First-principles data

With r2SCAN+U, harmonic, we obtain for BeNiF6 in R-3 a lowest optical phonon frequency at Γ from r2SCAN+U (negative if imaginary) of 170 1/cm, a max. phonon frequency at q = 0 (r2SCAN+U, without NAC) of 644 1/cm, a lowest phonon frequency at cell-doubling wave vectors (r2SCAN+U, negative if imaginary) of 125 1/cm, an imaginary soft-mode frequency from r2SCAN with a Hubbard U correction (most negative value, 0 if none) of 0 1/cm, an upper limit of the r²SCAN+U phonon spectrum of 713 1/cm and a ⟨ω_ph⟩ (r2SCAN+U) of 361 1/cm.

Calculations on alpha-iron oxyhydroxide with harmonic phonons (r2SCAN+U, with PBEsol+U's Born charges) yield a lowest optical phonon frequency at Γ from r2SCAN+U (negative if imaginary) of 94 1/cm, a max. phonon frequency at q = 0 (r2SCAN+U, without NAC) of 3349 1/cm, a lowest phonon frequency at cell-doubling wave vectors (r2SCAN+U, negative if imaginary) of 62 1/cm, an imaginary soft-mode frequency from r2SCAN with a Hubbard U correction (most negative value, 0 if none) of 0 1/cm, an upper limit of the r²SCAN+U phonon spectrum of 3437 1/cm and a ⟨ω_ph⟩ (r2SCAN+U) of 699 1/cm. Measurements on it find a highest zone-centre phonon of 3082 cm⁻¹ (alpha, orthorhombic goethite, single crystal, 300 K, Raman).